First-principles data

| Crystal | Symmetry | System | Method | Remark | Computed minimum direct band gap [eV] | measured |
|---|---|---|---|---|---|---|
| IrSF | P3m1, trigonal | two-dimensional crystal, 2L | HISS | - | 3.342 | - |
| InSbSeTe2 | R-3m, rhombohedral | - | GW (G₀W₀@r²SCAN) | - | 0.619 | - |
| Ga2InP2Sb(010) surface | Cm, monoclinic | 6.2 Å thick film | DFT-PBEsol | - | 0.667 | - |
| InZnCsP2(010) surface | C2/m, monoclinic | 8.3 Å thick film | DFT-r2SCAN | - | 0.905 | - |
| Pb5STe4 | C2/m | (100) surface, 12.9 Å film | DFT-r2SCAN | - | 1.291 | - |
| TiSnO3(010) surface | P21/m, monoclinic | 7.5 Å thick film | DFT-r2SCAN | - | 2.907 | - |
| scheelite-type calcium molybdenum oxide(001) surface | I41/a, tetragonal | 11.3 Å thick film | LAK | - | 3.798 | bulk CaMoO4 (I41/a): band gap 3.87 eV (powder, optical band gap) |
| ZnInPS | R3m | - | DFT-HSE06 | - | 1.675 | - |
| Li2KF3 | I4/mmm, tetragonal | - | DFT (LDA) | - | 6.909 | - |
| Cd3O2S | Cc, monoclinic | - | DFT-r2SCAN | - | 0.421 | - |
| Al4InPSb4(100) surface | I-4, tetragonal | 9.6 Å thick film | DFT-r2SCAN | - | 0.771 | - |
| RbSrCl2Br | P4/mbm | (100) surface, 3.8 Å film | GW (G₀W₀@r²SCAN) | doubtful | 7.654 | - |
| SnMgP(0001) surface | R-3m, rhombohedral | 9.1 Å thick film | rVV10 | doubtful: the gap is so narrow that the bands may be crossed or inverted | 0.116 | - |
| HgCa2I4 | R-3m, rhombohedral | two-dimensional crystal, 2L | DFT (LDA) | - | 3.239 | - |
| KBaBi | - | (11-20) film, about 12 Å thick | DFT-HSE06 | - | 0.228 | - |
| TiGeO4 | - | (100)-cut slab, slab thickness of about 9 Å, indexed in the ordered cell, Ti atoms nearest the surface replaced with Hf | DFT-HSE06 | - | 4.359 | - |
| half-Heusler GaLiSi(110) surface | - | 4.1 Å thick film | HISS | - | 1.017 | - |
| Ga2InAs2Sb(010) surface | Cm, monoclinic | 6.3 Å thick film | r²SCAN+D4 | - | 0.952 | - |
| ordered CdS0.4Se0.6(100) surface | C2, monoclinic | 14.2 Å thick film | DFT (LDA) | - | 0.636 | - |
| NaIBr3(001) surface | P-1, triclinic | 16.1 Å thick film | DFT-HSE06 | - | 2.708 | - |
| magnesium ditelluride(010) surface | Pnnm, orthorhombic | 17.6 Å thick film | DFT-HSE06 | - | 1.418 | - |
| trirutile lithium hexafluorogermanate(100) surface | - | 9.2 Å thick film | DFT-HSE06 | - | 5.675 | - |
| Cs2Te3(100) surface | Immm, orthorhombic | 8.8 Å thick film | DFT-HSE06 | - | 1.333 | - |
| LuRbFr2F6(110) surface | Fm-3m, cubic | 13.6 Å thick film | DFT-PBEsol | - | 4.665 | - |
| diindium pentatelluride(II) | - | two-dimensional crystal, 2L | HSE12 | - | 1.818 | - |
| gamma-TaNO(001) surface | - | 12.8 Å thick film | PBE0@PBE | - | 3.803 | bulk TaNO (C2/m): smallest direct gap 2.59 eV (powder, optical) |
| LaCaAsSe(11-20) surface | R3m, rhombohedral | 12.8 Å thick film | HISS | - | 1.629 | - |
| calcium metatantalate | C2/m, monoclinic | - | DFT-HSE06 | - | 5.897 | - |
| SbAsTe3 | C2/m, monoclinic | two-dimensional crystal, layer number N = 1 | r²SCAN+D3(BJ) | - | 0.576 | - |
| La2GeI2 | P-3m1, trigonal | two-dimensional crystal, 3L | HISS | - | 0.896 | - |
| lanthanum diselenide(001) surface | P21/c, monoclinic | 4.2 Å thick film | HISS+SOC | - | 3.441 | - |
| YHOSe(100) surface | P21/m, monoclinic | 10.3 Å thick film | DFT-HSE06 | - | 3.598 | - |